Calculated properties

When cubic CsO$_{4}$Cl (uniaxial strain ∥ [110]: +1%) is calculated with DFT-PBE, the CBM effective mass is 0.57 m0. We ran DFT-PBE on HfTi2VO8 (Cmmm) (+0.8% biaxial strain in the (010) plane) and found that its net spin moment is 0.1 μB/atom. We ran DFT-r2SCAN on hexagonal NbP (P6$_{3}$/mmc) (remark: doubtful) and found that its enthalpy of formation is -0.9 eV atom⁻¹. We ran DFT (LDA) on monoclinic TiWN (Cm) and found that its volume is 12 Å^3/atom. We ran optB88-vdW on 1T-TiSe$_{2}$ and found that its lowest q = 0 optical phonon frequency ν$_{opt}$ (minus sign if imaginary) is 125.7 cm^-1. When hexagonal Ca$_{3}$Ag$_{3}$P$_{2}$As (P$\bar{6}$) (uniaxial strain ∥ [1$\bar{1}$00]: -1%) is calculated with DFT-PBE, the computed band gap is 0.0 eV. When bct Sn (I4/mmm) is calculated with DFT-PBEsol, the volume is 26 Å^3/atom. Measurements on it find a volume of 29.51 Å³/atom (diffraction). We ran DFT-PBE on monoclinic SnGe$_{4}$Te$_{5}$ (Cm) (biaxially strained by +2.4% in the (001) plane, cell otherwise fixed) and found that its computed minimum vertical band gap is 0.573 eV. We ran DFT-PBEsol on HgZn3Se2Te2 (Pmm2) (+1% uniaxial strain along [100]) and found that its volume is 27 Å^3/atom. When orthorhombic KNiGaF$_{6}$ (Imma) is calculated with PBE+U, the volume is 15 Å^3/atom. We ran PBE+D3(BJ) on B1 LuN (remark: without LO-TO splitting) and found that its highest-frequency Γ mode without LO–TO splitting is 247 cm^-1. In the lab, LuN (Fm-3m) shows a highest zone-centre phonon of 273 cm⁻¹ (film, far-infrared FTIR). We ran DFT-PBEsol on hexagonal BeHfSi (P6$_{3}$/mmc) and found that its volume is 14 Å^3/atom.